Simulation summary

r2SCAN+rVV10 predicts that a neutral nickel vacancy (V_Ni) in Rh2NiGe [Fm-3m, cubic] (simulation box of 32 atoms) has a DOS within ~0.4 eV of E_F of 0.705 states/eV per atom, a spin polarization P close to the Fermi level of -61.22 %, a M_tot per cell of 10.35 μ_B and a largest single-site spin moment (m_max) of 0.920 μ_B.
TM predicts that a neutral Au vacancy in AuAgCu2 [P4/mmm] (32-atom cell) has a DOS within ~0.4 eV of E_F of 0.294 states/eV per atom.
GGA-PBEsol predicts that a (110)-oriented surface of NbVMo2 [Fm-3m, cubic] (4.4 Å thick film) has a work function Φ of 4.48 eV.
HISS predicts that a (100)-oriented surface of Pb3SSeTe [C2/m, monoclinic] (19.5 Å thick film) has a calculated band-gap energy of 0.99 eV.
GGA-PBEsol predicts that Mo2Sn3Te10 [C2/m, monoclinic] has a volumetric mass density of 7.150 g/cm3, an average nearest-neighbor distance ⟨d_NN⟩ of 2.787 angstrom, a cell length a of 14.91 angstrom, a b of 3.691 angstrom, a c of 15.86 angstrom and a β angle of the conventional unit cell of 103.8 °.
r²SCAN predicts that a neutral zirconium antisite on the niobium site (Zr_Nb) in ZrNbO4 [C2/m, monoclinic] (36-atom supercell, elemental reference states) has a ΔE_f of -2.46 eV.
GGA-PBEsol predicts that ordered Hf0.25Zr0.25Ti0.5O2 [P2, monoclinic] has a calculated band-gap energy of 3.01 eV.
r²SCAN predicts that CaAuIn [Pnma, orthorhombic] has a cell length a of 7.371 angstrom, a b of 4.600 angstrom, a c of 8.445 angstrom, a volumetric mass density of 8.162 g/cm3, an average nearest-neighbor distance ⟨d_NN⟩ of 2.911 angstrom and a shortest interatomic distance of 2.797 angstrom. In the lab, it shows a = 7.382, b = 4.594, c = 8.394 Å (diffraction, on the paper's own axes).
r2SCAN+rVV10 predicts that substitutional tellurium on the phosphorus site (Te_P) (4-fold site) in MgP4 (magnesium tetraphosphide) [P-1, triclinic] (1 of 24 replaced) (remark: doubtful: it includes the strain energy of another functional's geometry) has a substitutional energy of 1.28 eV.
HSE predicts that a (100)-oriented surface of La2Au2Ga [P4/mbm, tetragonal] (11.8 Å thick film) has a DOS within ~0.2 eV of E_F of 0.645 states/eV per atom.
r²SCAN predicts that a (101)-oriented surface of Y2NiAl4Si2 [I4/mmm, tetragonal] (8.0 Å thick film) (remark: doubtful) has a DOS within ~0.2 eV of E_F of 0.456 states/eV per atom.
PET-MAD-S 1.6 (machine-learned potential) predicts that InTiF5 [Imm2, orthorhombic] has a mean atomic volume of 18.8 Å3/atom.
HISS predicts that substitutional silicon on the sulfur site (Si_S) (site 2 of 3) in GeS2 (germanium(IV) sulfide) [Fdd2, orthorhombic] (1 of 24 replaced) has a calculated largest eigenvalue gap in the neighborhood of the Fermi level of 3.015 eV and a calculated HOMO-LUMO gap of 3.015 eV. In experiments on undoped GeS2 (amorphous), the optical gap is 3.15 eV.
r2SCAN+SOC gives Cl substituting for B in Mg2Rh5GaB2 [P4/mbm] (1 in 8) a DOS within ~0.4 eV of E_F of 0.287 states/eV per atom.
GGA-PBEsol predicts that the (100) surface of SmFeO3 [Pnma] (10.6 Å film) (remark: doubtful) has an average nearest-neighbor distance ⟨d_NN⟩ of 1.964 angstrom, a slab thickness between the outermost nuclei of 9.900 angstrom and a shortest interatomic distance of 1.787 angstrom.
SCAN+rVV10 gives substitutional cadmium on the aluminum site (Cd_Al) (site 4 of 4) in Pt2AgCuAl4 [Pmm2, orthorhombic] (1 of 16 replaced) a DOS within ~0.4 eV of E_F of 0.250 states/eV per atom.